When TiNi2 (Cmcm, #63) is calculated with r2SCAN+rVV10, the average DOS within approximately ±0.4 eV of the Fermi level is 0.787 states/eV per atom. We ran DFT-HSE06 on SrYScTe4 (P2/m, #10) and found that its avg. distance from Y to its 6 NNs is 3.054 Å and its avg. distance from Sc to its 6 NNs is 2.980 Å. When MgHfRuAu (F-43m, #216) is calculated with BEEF-vdW, the formation energy from the elements is -0.39 eV/atom. When zinc-blende BeSe (F-43m) is calculated with DFT-HSE06 (remark: without LO-TO splitting), the maximum zone-center phonon frequency (no LO-TO splitting) is 512 cm^-1. Experimentally, BeSe (F-43m) has a highest zone-centre phonon of 501 cm⁻¹ (film, Raman scattering). We ran DFT-PBEsol on Sr2CaAl3 (P4/mmm, #123) and found that its B_0 is 35 GPa. When BaBr3 (P-1, #2) is calculated with SOGGA11-X, the calculated bandgap energy is 4.58 eV. When RbKAuSb (Ama2, #40) is calculated with DFT-PBEsol, the B_0 is 18 GPa. We ran SCAN on Hf4SiGe3 (Pm) (remark: doubtful: it includes the strain energy of another functional's geometry) and found that its ΔE_mix vs. Pnma HfSi and Pnma HfGe is 5.196 meV atom⁻¹. We ran HSE03 on Al4NAs3 (Pmm2, #25) (using the Ga4NAs3 cell parameters) and found that its average DOS within approximately ±0.2 eV of the Fermi level is 0.015 states/eV per atom. We ran M06-SX on ScSb3Se2Te4 (Pm, #6) and found that its calculated bandgap energy is 1.08 eV. We ran DFT-PBEsol on La4SnSe3 (I4/mmm, #139) and found that its lowest q = 0 optical phonon frequency ν_opt (minus sign if imaginary) is 65.43 cm^-1. We ran DFT-r2SCAN on RuIn3 (P42/mnm) (+0.8% uniaxial strain along [110]) and found that its volume is 22.6 Å³ per atom.